## HfSi$_{5}$C$_{6}$ (space group P3m1, no. 156)
GFN1-xTB (tight binding) results
average volume per atom: 12.1 Å3/atom

## V6FeNi (space group Pm-3)
r2SCAN results
remark: doubtful: it includes the strain energy of another functional's geometry
ΔE$_{f}$: -0.12 eV atom⁻¹

## K4Cl3Br (space group R-3m)
r2SCAN results
ε$_{s}$: 4.8

## TaP (space group I4$_{1}$md, no. 109), +2.25% shear strain between [100] and [001]
PBEsol results
wavenumber of the lowest-lying optical phonon at the Brillouin zone centre (negative if imaginary): 143.8 cm-1

## Li$_{3}$HgB$_{4}$C$_{4}$ (space group P2/m, no. 10)
PBE results
density: 4.521 g cm⁻³
mean nearest-neighbour distance: 1.904 Å
cell parameter a: 4.753 Å
b: 2.758 Å
c: 8.761 Å
β angle of the conventional unit cell: 90.36 deg

## hexagonal Li$_{3}$Sb
r2SCAN results
calculated minimum direct band gap: 2.392 eV
measured: Li3Sb (Fm-3m): smallest direct gap = 3.1 eV (film, optical)

## In$_{2}$Ga$_{3}$N$_{5}$ (space group R3m, no. 160), +2% biaxial strain in the (0001) plane, other dimensions held
PBEsol results
strain-induced change in total energy: 11.40 meV atom⁻¹
avg. in-plane stress (+ = tension): 6.866 GPa

## GaAl$_{7}$As$_{8}$ (space group P$\bar{4}$m2, no. 115), +2% biaxial strain in the (001) plane
r2SCAN results
average volume per atom: 23.3 Å3/atom

## Mo2SSe3 (space group Pmn21), -1.6% biaxial strain in the (001) plane
r²SCAN+D3(BJ) results
average volume per atom: 19.3 Å3/atom

## NiO (space group R$\bar{3}$m, no. 166), -2% uniaxial strain along [11-20]
PET-OMat-S (machine-learned potential) results
average volume per atom: 9.3 Å3/atom
measured: unstrained NiO (Fm-3m): volume = 9.11 Å³/atom (diffraction)

## Al$_{7}$P$_{6}$As (space group Cm, no. 8)
r²SCAN+D3(BJ)-ATM results
remark: doubtful
CBM effective mass: 0.32 m0

## WMo (space group Cmmm, no. 65), -4.5% biaxial strain in the (001) plane, other dimensions held
PBEsol results
remark: without LO-TO splitting
highest Γ-point phonon frequency: 286 cm-1

## Li2H6SeSO10 (space group P1)
PBEsol results
remark: doubtful
hole effective mass m$_{h}$* harmonically averaged over directions: 4.205 m0

## CuZnO$_{2}$ (space group P3m1, no. 156)
SevenNet-0 (machine-learned potential) results
remark: without LO-TO splitting
highest Γ-point phonon frequency: 482 cm-1

## alpha-Mg, at 4 GPa
r2SCAN results
remark: doubtful
average v$_{F}$: 9.114 10⁵ m/s

## LaTaO$_{4}$ (space group P$\bar{4}$m2, no. 115), at 4.5 GPa
PBEsol results
calculated electronic band gap: 1.91 eV